Calculations on CoNb2Ni2Si4 [No. 156] with vdW-DF-cx yield a N(E) within ~0.2 eV of EF of 0.779 states/eV per atom.
Calculations on a freestanding sheet of Ga3Se4Te2Tl3 with PBEsol+D3(BJ) (remark: doubtful) yield an E_vac − E_VBM of 4.98 eV.
Calculations on CrI3 [Pm-3m] with PBEsol yield a N(E) within ~0.2 eV of EF of 1.672 states/eV per atom, a Fermi-surface average of vF of 2.392 10⁵ m/s and a near-EF spin polarization of 28.10 %.
Calculations on AlIn2Se4 [No. 82] ((001) plane strained biaxially by -0.75%) with r2SCAN yield a lattice strain perpendicular to the (001) planes of 1.155 %.
With evGW0@r2SCAN, we obtain for C4HN5 [No. 14] a theoretical E_gap of 7.20 eV.
Calculations on CSi [No. 156] with PBEsol+D3(BJ) yield a theoretical minimum vertical band gap of 2.751 eV. Experimentally, CSi (3C, F-43m) has a smallest direct gap of 6.0 eV (298 K).
With r2SCAN+rVV10, we obtain for CsLaO6Sn2 [No. 123] (under uniaxial strain of -1.5% in the [001] direction) (remark: doubtful) a harmonic mean of the directional hole effective masses of 1.907 mₑ.
Calculations on PdSeTl [No. 12] with PET-OMat-S (machine-learned potential) yield a lowest Γ-point phonon frequency excluding acoustic modes (imaginary reported as negative) of 45.21 cm⁻¹.
Calculations on C32H16B2Co2O8 [No. 2] with DSH yield a theoretical E_gap of 4.32 eV.
With PBEsol, we obtain for CoFeMnPt [No. 44] a net magnetization of 0.00 Bohr magnetons per atom.
Calculations on CaPbZn2O2S2 [P3m1] with r2SCAN+rVV10 yield a me* of 0.31 mₑ.
Calculations on Ag2Br6Mo [No. 148] (under uniaxial strain of +1% in the [11-20] direction) with LDA yield a net magnetization of 0.22 Bohr magnetons per atom.
Calculations on SeO3 [Cmcm] (at 2 GPa) with HSE06+D3 (remark: doubtful) yield a harmonic mean of the directional hole effective masses of 2.757 mₑ.
With r2SCAN, we obtain for MnCu3 [Pm-3m] (remark: not the ground state) a theoretical density of 8.181 g/cm^3, a ⟨dNN⟩ of 2.602 Å, an a-axis lattice constant of 3.680 Å and a mean bond length between the Cu site and its 12 nearest neighbours of 2.602 Å.
With vdW-DF-cx, we obtain for Ti2Rh [I4/mmm] (+3% uniaxial strain along [001]) a theoretical E_gap of 0.00 eV. As measured, unstrained Ti2Rh (phase not stated) has a band gap of 0 eV (a metal, no gap).
Calculations on Te [No. 221] (at a pressure of 1.5 GPa) with PBEsol yield an incompressibility of 66 GPa. In experiments on Te (P3121) at ambient pressure, the bulk modulus is 23 GPa (298 K, isothermal).
With PBEsol, we obtain for AlCoFe [No. 194] an E_form of -0.23 eV atom⁻¹.
With PET-OMat-S (machine-learned potential), we obtain for Lu2Pd6Sc3Y [No. 71] (uniaxial strain ∥ [001]: +1%, transverse dimensions constant) a strain energy of 0.847 meV/atom and a uniaxial tensile stress (negative in compression) of 1.362 GPa.
With r2SCAN, we obtain for AlPSeZn [No. 160] a me* of 0.36 mₑ.
With PBEsol, we obtain for O2Sn [No. 1] an a-axis lattice constant of 5.737 Å, a unit-cell parameter b of 8.255 Å, a cell parameter along the c axis of 8.278 Å, a theoretical density of 3.110 g/cm^3, a ⟨dNN⟩ of 1.947 Å and a shortest interatomic distance involving Sn of 1.938 Å. In the lab, O2Sn (tetragonal, P42/mnm) shows a density of 7 g/cm³.
Calculations on FeNi5 [No. 65] with PET-OMat-S (machine-learned potential) (remark: without LO-TO splitting) yield a highest-frequency Γ mode without LO–TO splitting of 280 cm⁻¹.
Calculations on Sr3Tl [No. 123] (in the unit cell of Sr3Al) with r2SCAN+D3(BJ) (remark: doubtful) yield a N(E) within ~0.2 eV of EF of 0.905 states/eV per atom and a Fermi-surface average of vF of 3.785 10⁵ m/s.
Calculations on NbNi3 [No. 59] (shear strain of +0.75% between the [010] and [100] directions) with HSE06 yield a theoretical E_gap of 0.00 eV.
Calculations on a sheet of ZrSnSe4 (-1% biaxial strain in its plane) with r2SCAN yield a ⟨dNN⟩ of 2.689 Å, a distance between the outermost atomic planes of 3.188 Å, a minimum first-shell distance around Zr of 2.687 Å and a distance from Zr to its farthest first-shell neighbor of 2.736 Å.
Calculations on ZrNi7 [P-6m2] with LDA (remark: doubtful: it includes the strain energy of another functional's geometry) yield an E_form of -0.16 eV atom⁻¹.
Calculations on Cr3Si-type Mo3Pt with LDA yield an E_form of -0.14 eV atom⁻¹.
With HSE06+D3(BJ), we obtain for C2N2O6S2 [No. 15] (at a pressure of 1.5 GPa) a theoretical minimum vertical band gap of 5.356 eV.
With PBEsol, we obtain for BrCl3Cs2Yb [No. 65] an isotropic aggregate VS of 1.485 km/s and an elastic Debye temperature θD of 151.5 K.
Calculations on Hf3PdSi3 [No. 12] with PBEsol yield a mean atomic volume of 16.4 Å^3/atom.
Calculations on Ni2U [No. 63] with rVV10 yield a N(E) within ~0.2 eV of EF of 1.804 states/eV per atom.
With OFR2, we obtain for hcp Al [P63/mmc] (-1.6% uniaxial strain along [0001]) (remark: doubtful: the k-mesh, or the interpolation on it, may be too coarse) a mean atomic volume of 15.7 Å^3/atom. In experiments on unstrained Al (Fm-3m), the volume is 16.60 Å³/atom (diffraction).
With optB86b-vdW, we obtain for CuHfLiNbSn4 [No. 25] an E_form of -0.20 eV atom⁻¹.